Computed values

Experimentally, unstrained Nb2O5 (C2/c) has a volume of 11.91 Å³/atom (diffraction). PET-OMat-S+D3(BJ) (machine-learned potential) predicts that B-Nb₂O₅ (-0.8% [010] uniaxial strain) has a mean atomic volume of 12.3 Å^3/atom.
DFT-PBE predicts that TbNiGa [Pnma] has a mean atomic volume of 18.1 Å^3/atom.
DFT-PBE gives ordered W₀.₅Mo₀.₅O₃ [Amm2] (at a pressure of 6 GPa) an a-axis lattice constant of 7.399 angstrom, a unit cell dimension b of 5.463 angstrom, a cell length c of 5.487 angstrom, a mass density of 5.627 g/cc and a mean nearest-neighbor separation of 1.796 angstrom.
DFT-PBEsol gives VMnNi₆ [Pmm2] a net spin moment of 0.45 μB per atom.
DFT-HSE06 predicts that Cs₂TlBiBr₆ [Fm3̄m] has a calculated band gap of 2.33 eV.
PBE+U predicts that Eu₂IrZn₂Al₉ [Cmcm] has a net spin moment of 0.00 μB per atom.
DFT (LDA) predicts that PTaC₂ [P3m1] has a DOS within ~0.4 eV of EF of 0.208 states/eV per atom.
DFT-PBEsol predicts that rhombohedral CsGeBr₃ [R3m] has a calculated band gap of 0.44 eV.
GW (G₀W₀@PBE) predicts that RbCaInP₂ [P4̄m2] (under biaxial strain of -2.4% in the (001) plane) has a calculated band gap of 1.73 eV.
In the lab, Sr2Si (Pnma) shows a volume of 33.35 Å³/atom (diffraction). r²SCAN+D3(BJ) predicts that cubic Sr₂Si [Fm3̄m] has a mean atomic volume of 36.4 Å^3/atom.
DFT (LDA) predicts that a 2D sheet of LiCuBr₂ (uniaxially strained in-plane by -1%, normal to a shortest lattice vector) (remark: doubtful: the reference from which the result counts may be unsound) has a VBM depth below vacuum of 5.68 eV.
DFT-r2SCAN gives CrNbO₄ [Cmmm] a DOS within ~0.2 eV of EF of 0.049 states/eV per atom, a spin polarization P close to the Fermi level of 98.55 % and a largest atomic spin magnetic moment of 2.791 μ_B.
SevenNet-0 (machine-learned potential) gives Sr₂Pd₂In [C2/c] (under biaxial strain of +1.5% in the (100) plane) a strain energy of 1.699 meV/atom and an average of the two in-plane principal stresses (tension taken as positive) of 0.691 GPa.
PBE+U gives Mn₄V₂O₉ [P3̄c1] an a-axis lattice constant of 5.256 angstrom and a cell length c of 14.04 angstrom.
AM05 gives LiWO₂ [R3̄m] a mean atomic volume of 9.0 Å^3/atom.
PW91 predicts that Pd₃Cu [Cmmm] (under biaxial strain of +0.8% in the (001) plane) has a DOS within ~0.2 eV of EF of 1.088 states/eV per atom and an avg. Fermi velocity vF of 3.393 10⁵ m/s.
LDA (VWN) gives YAlO₃ [R3̄c] (under biaxial strain of +1.5% in the (0001) plane) a calculated min. direct gap of 4.790 eV.
As measured, In0.4Ga0.6As (alloy, F-43m) has a band gap of 0.9 eV (polycrystal, direct, n-type, extrapolated to 0 K, optical absorption). DFT (LDA) predicts that ordered In₀.₄Ga₀.₆As [Imm2] (ε_biax = -2.4% in the (001) plane, all other strains zero) has a calculated min. direct gap of 0.178 eV.
PET-OMat-S (machine-learned potential) predicts that Ta₃Nb₃C₂N₄ [Cm] (under biaxial strain of +1% in the (001) plane) has a strain energy of 3.759 meV/atom and an average of the two in-plane principal stresses (tension taken as positive) of 5.399 GPa.
PET-MAD-S 1.6 (machine-learned potential) gives Li2NbBiO6 [R-3] (-1% biaxial strain in the (11-20) plane) a softest optical mode frequency at q = 0 (negative if unstable) of 66.04 cm^-1.
SevenNet-l3i5 (machine-learned potential) gives ordered MgS₀.₈₇₅Se₀.₁₂₅ [P3m1] (ε = +1% along [11̄00], all other strain components zero) a strain energy of 0.619 meV/atom and a uniaxial stress σ (positive in tension) of 0.840 GPa.
DFT-PBE gives ordered Al₀.₅Ga₀.₅P [P4̄m2] a formation energy from the elements of -0.52 eV atom⁻¹.
PBEsol+D3(BJ) gives LaCeO₃ [P3m1] (ε_biax = +2.4% in the (0001) plane, all other strains zero) a net spin moment of 0.20 μB per atom.
HSE06@PBE gives a sheet of GeBi2Te4 (remark: doubtful) a VBM depth below vacuum of 4.81 eV.